DFT results

Q: What does r²SCAN+D3(BJ)+SOC give for an ultrathin sheet of triclinic HgTeCl (P-1) (3 layers)?
A: The computed band gap is 1.10 eV.

Task: estimate the PBEsol result for the (11-20) surface of wurtzite MgS (P63mc) (10.1 Å film).
Answer: computed band gap 3.38 eV

Task: estimate the r²SCAN+D3(BJ) result for monoclinic scandium sulfide ScS3 (P21/m).
Answer: computed band gap 0.00 eV

Task: estimate the HISS result for a (100)-oriented tetragonal beryllium zinc telluride BeZn3Te4 surface (I-42m) (8.9 Å film).
Answer: computed band gap 1.84 eV

Q: What does r2SCAN give for a (100)-oriented tetragonal barium iron cobalt phosphide BaFeCoP2 surface (I-4m2) (3.7 Å film)?
A: The computed band gap is 0.00 eV.

Task: estimate the mBEEF result for hexagonal niobium cobalt silicide NbCoSi (P-62m).
Answer: computed band gap 0.00 eV

Q: What does r2SCAN give for the (110) surface of Sc4RhPd3 (P4/mmm) (4.5 Å film)?
A: The computed band gap is 0.00 eV.

Task: estimate the LDA result for tetragonal Nb3Se12I (P4/mnc) (remark: doubtful: the gap is so narrow that the bands may be crossed or inverted).
Answer: computed band gap 0.07 eV
In the lab, it shows a band gap of 0.21 eV (activated resistivity above the 274 K transition).

Task: estimate the r²SCAN+D3(BJ)-ATM result for a (110)-oriented tetragonal hafnium zirconium niobium nitride HfZr2NbN4 surface (P4/mmm) (4.5 Å film).
Answer: computed band gap 0.00 eV

Task: estimate the rVV10+U result for NdIrSi3 (I4mm).
Answer: computed band gap 0.00 eV

Q: What does HSE06 give for a (100)-oriented tetragonal intermetallic SrAg5In surface (I-4m2) (3.6 Å film)?
A: The computed band gap is 0.00 eV.

Task: estimate the N12 result for a (0001)-oriented rhombohedral intermetallic Ta3Mo4 surface (R-3m) (13.0 Å film).
Answer: computed band gap 0.00 eV

Q: What does PBEsol give for a (010)-oriented orthorhombic In5P2Sb3 surface (Immm) (5.8 Å film)?
A: The computed band gap is 0.00 eV.

Q: What does HSE06 give for a (101)-oriented tetragonal intermetallic Nb5Ga3 surface (I4/mcm) (4.5 Å film)?
A: The computed band gap is 0.00 eV.
In the lab, bulk Nb5Ga3 (tetragonal, I4/mcm) shows a band gap of 0 eV (a metal, no gap).

Task: estimate the HSE06 result for rhombohedral CsClF6 (R-3).
Answer: computed band gap 4.76 eV

Q: What does LDA give for trigonal intermetallic Zr10ZnCdPb6 (P-31m)?
A: The computed band gap is 0.00 eV.

Task: estimate the LDA result for a (100)-oriented tetragonal intermetallic MgLaGa2Al surface (I-4m2) (6.5 Å film).
Answer: computed band gap 0.00 eV

Q: What does HSE06 give for a (11-20) film of Ni2Ga2Al (about 8 Å thick (on the ordered crystal's own axes), with Sn for the outermost Al)?
A: The computed band gap is 0.00 eV.

Task: estimate the HSE06 result for a (100)-oriented tetragonal hafnium titanium chromium nitride Hf2TiCrN4 surface (I-4m2) (6.6 Å film).
Answer: computed band gap 0.00 eV

Q: What does r2SCAN give for a (110)-oriented orthorhombic cesium iron selenide CsFe2Se3 surface (Cmcm) (7.4 Å film)?
A: The computed band gap is 0.00 eV.

Task: estimate the HSE06 result for tetragonal intermetallic Zr2Ag3 (I4/mmm).
Answer: computed band gap 0.00 eV

Q: What does HSE06 give for a slab cut parallel to the (001) plane of TlCO2H (about 9 Å thick, with S for the outermost O)?
A: The computed band gap is 3.20 eV.

Q: What does HSE06 give for the (11-20) surface of MnFeNi2 (R3m) (7.3 Å film)?
A: The computed band gap is 0.00 eV.

Task: estimate the evGW0@r²SCAN result for Pt2AgSe3 (P-3m1) (remark: doubtful: the gap is so narrow that the bands may be crossed or inverted).
Answer: computed band gap 0.07 eV